Simulation summary

1. NiFeB₂ [Amm2]: PET-OMat-S (machine-learned potential) mean atomic volume 7.9 Å^3/atom
2. Sc₂O₂Se [I4/mmm]: DFT-PBE mean atomic volume 15.0 Å^3/atom
3. MgHg3ZnTe5 [Imm2]: PET-OMat-S (machine-learned potential) mean atomic volume 34.8 Å^3/atom
4. TiO₂ [P3₁21]: MACE-MPA-0 (machine-learned potential) mean atomic volume 19.7 Å^3/atom; vs experimental value: TiO2 (P42/mnm): volume = 10.38 Å³/atom (diffraction)
5. InY₂N₃ [P4/mmm]: DFT-PBEsol mean atomic volume 13.8 Å^3/atom
6. cubic WNa₂O₄: PET-OMat-S (machine-learned potential) mean atomic volume 14.3 Å^3/atom; vs experimental value: volume = 13.59 Å³/atom (298 K, diffraction)
7. Al2SbAs [P-4m2]: RPBE+D3 mean atomic volume 26.3 Å^3/atom
8. Sb2OTe2 [C2/m]: SevenNet-l3i5+D3(BJ) (machine-learned potential) mean atomic volume 26.5 Å^3/atom
9. ordered LiAl₀.₅In₀.₅Se₂ [I4̄]: RPBE mean atomic volume 26.4 Å^3/atom
10. Hg₂MgLi₄Ge [R3m]: DFT-PBEsol mean atomic volume 17.1 Å^3/atom
11. NiPdGeSi [Pmn2₁]: DFT-PBEsol mean atomic volume 13.9 Å^3/atom
12. Co₂Fe [I4/mmm]: DFT-PBEsol mean atomic volume 10.7 Å^3/atom